{"compound": "Mo6InAs", "space_group": "Pm-3", "system": "neutral O interstitial, 32-atom cell", "method": "r2SCAN meta-GGA", "D(E) averaged from about 0.4 eV below to about 0.4 eV above EF [states/eV per atom]": 0.539}
{"compound": "monoclinic MoTi", "space_group": "No. 12", "system": "(110) surface, 9.8 Å thick film", "method": "DFT-LDA", "workfunction [eV]": 3.99}
{"compound": "monoclinic ordered Ge0.25Si0.75", "space_group": "No. 5", "method": "PET-MAD-S 1.6 (machine-learned potential)", "cell volume per atom [Å³ per atom]": 18.9}
{"compound": "monoclinic Al5GaP6", "space_group": "No. 6", "system": "neutral P interstitial (P_i), periodic cell with 24 atoms", "method": "GGA-PBEsol", "maximum displacement of a host atom from its unrelaxed position [angstrom]": 0.850}
{"compound": "trigonal Zn2MgO3", "space_group": "No. 156", "method": "HSE06@PBE", "calculated VBM–CBM gap [eV]": 3.06, "measured": "Zn2MgO3 (alloy, P63mc): band gap = 3.99 eV (film, optical transmission)"}
{"compound": "tetragonal FeMnO2", "space_group": "No. 141", "system": "(001) surface, 4.5 Å thick film", "method": "GGA-PBEsol", "remark": "doubtful: it includes the strain energy of another functional's geometry", "surface energy [J/m²]": 0.69}
{"compound": "InAl2P2As", "space_group": "P3m1", "method": "GGA-PBEsol", "elastic stiffness c13 [GPa]": 41.19, "elastic stiffness c33 [GPa]": 144.8, "elastic stiffness c44 [GPa]": 32.50}
{"compound": "trigonal ordered In0.5Ga0.5P", "space_group": "No. 156", "method": "GGA-PBEsol", "cell length a [angstrom]": 7.985, "c [angstrom]": 6.554, "theoretical density [g/cm³]": 4.523, "average nearest-neighbor distance ⟨dNN⟩ [angstrom]": 2.409, "mean interatomic distance between gallium and its 4 nearest neighbouring atoms [angstrom]": 2.388}
{"compound": "Ta2NbGe4Si2", "space_group": "C222", "system": "(001) surface, 13.4 Å film", "method": "GGA-PBEsol", "D(E) averaged from about 0.2 eV below to about 0.2 eV above EF [states/eV per atom]": 0.682}
{"compound": "FeCoNi", "space_group": "P3m1", "system": "(11-20) surface, 6.3 Å film", "method": "GGA-PBE", "calculated VBM–CBM gap [eV]": 0.00}
{"compound": "trigonal HfTi2CN2", "space_group": "No. 164", "system": "Zr-on-Hf substitution (Zr_Hf), substituted fraction x = 1/4", "method": "GGA-PBEsol", "cell length a [angstrom]": 3.090, "c [angstrom]": 7.474, "average of the 6 shortest interatomic distances from the doping site [angstrom]": 2.218, "ΔV/V (per-atom volumes) [%]": 0.262}
{"compound": "triclinic Fe2SrP4O14", "space_group": "No. 2", "system": "Ge-on-Fe substitution (Ge_Fe) (site 2 of 2), substituted fraction x = 1/4", "method": "GGA-PBE", "remark": "not the ground state", "total spin magnetic moment of the cell [μ_B]": 14, "highest spin moment of any atom [μ_B]": 3.791}
{"compound": "tetragonal NbTaScLaO8", "space_group": "No. 82", "method": "MACE-MPA-0 (machine-learned potential)", "cell volume per atom [Å³ per atom]": 12.9}
{"compound": "monoclinic NiFe3SbAs7", "space_group": "No. 6", "method": "GGA-PBE", "formation energy [eV/atom]": -0.21}
{"compound": "monoclinic SnGeSi6O16", "space_group": "No. 5", "method": "GGA-PBEsol", "remark": "doubtful", "directionally averaged hole effective mass (harmonic mean) [m_e]": 3.402}
{"compound": "orthorhombic AlNaSi", "space_group": "No. 67", "system": "neutral Si monovacancy (V_Si), -1% biaxial (110) strain, 24-atom supercell, elemental reference states", "method": "revTPSS", "remark": "doubtful: it includes the strain energy of another functional's geometry", "energy of formation [eV]": 1.33}